First-principles data

1. AlAuO₂ [P4/mmm]: PBE+D3(BJ) calculated energy band gap 0.0 eV
2. GaP [R-3m]: GW (G₀W₀@PBE) calculated energy band gap 1.3 eV; vs expt.: GaP (zincblende, F-43m): band gap 2.25 eV (300 K)
3. rutile HfO₂: HSE06 calculated energy band gap 5.6 eV; vs expt.: HfO2 (phase not stated): band gap 5.8 eV (approximate value)
4. NbZrHf₂O₈ [P-4m2], -0.75% uniaxial strain along [110]: r²SCAN calculated energy band gap 0.0 eV
5. PbSnSSe [R3m]: PBEsol (remark: doubtful: the gap is so narrow that the bands may be crossed or inverted) calculated energy band gap 0.0 eV
6. Ca2AgSn [Amm2]: r²SCAN calculated energy band gap 0.0 eV
7. Cs₂TeSe₂ [Cmc2₁], -0.8% uniaxial strain along [010]: GLLB-SC calculated energy band gap 1.8 eV
8. SnSb₂S₂Te₂, ultrathin sheet, +4% biaxial strain in its plane: HSE06@PBE calculated energy band gap 0.4 eV
9. BiAgO₂ [R-3m]: vdW-DF-cx calculated energy band gap 0.0 eV
10. SnAuNi₂ [P4₂/mmc]: PBEsol calculated energy band gap 0.0 eV
11. MgLiP [P4/nmm]: HSE06@PBE calculated energy band gap 2.2 eV; vs expt.: MgLiP (F-43m): band gap 2.43 eV (optical)
12. calcite-type InBO₃: HSE06@PBE calculated energy band gap 4.7 eV; vs expt.: band gap 5.3 eV (calcite type, powder)